First-principles data

compound  symmetry  case  observed  functional  computed energy gap [eV]
Pt2Sn3  P63/mmc  -  -  WC  0.0
KLiTaNbO6  R3  -  -  HSEsol  4.1
Y2TiAlO6  P4/mmm  -  -  HSEsol  0.0
Ge2SbGaTe5  P3m1, No. 156  -  -  revPBE  0.0
Zr3Si3N8  R3, No. 146  -  -  RPBE  2.5
cesium rubidium oxide (CsRbO)  F-43m, No. 216  -0.5% equibiaxial strain in (001)  -  HSE06@PBE  3.1
zirconium ruthenium silicide (ZrRuSi)  P-62m, No. 189  shear strain of +6.75% between the [1-100] and [11-20] directions  unstrained ZrRuSi (Fe2P type, P-62m): band gap = 0 eV (a metal, no gap)  WC  0.0
HfGeO4 (hafnium germanate)  Cmmm, No. 65  shear strain of +1.8% between the [001] and [100] directions  -  GGA-PBE  1.2
NbHfCaLiO6  F-43m, No. 216  -  -  HSE  4.0
silver mercury oxide (AgHgO)  P4/mmm, No. 123  -  -  GGA-PBEsol  0.0
Ge3SiO8  R-3, No. 148  -  -  GGA-PBE  1.7
NbZrNO3  P21, No. 4  -  -  HSE  3.7
BaSrTi2O6  Pm  -  BaSrTi2O6 (alloy, Pm-3m): band gap = 3.46 eV (film, optical absorption edge)  GW (G₀W₀@PBE)  3.7
HfGeSi2O8  C222  -  -  HSE06@PBE  5.5
SnO2 (stannic oxide)  P6222, No. 180  -  SnO2 (phase not stated): band gap = 3.5 eV (approximate value, undoped n-type)  HSEsol  3.6
Cr2N (dichromium nitride)  P-31m, No. 162  in the unit cell of Ta2N  unstrained Cr2N (Fe2N type, P63/mmc): band gap = 0 eV (metallic, no gap)  r²SCAN  0.0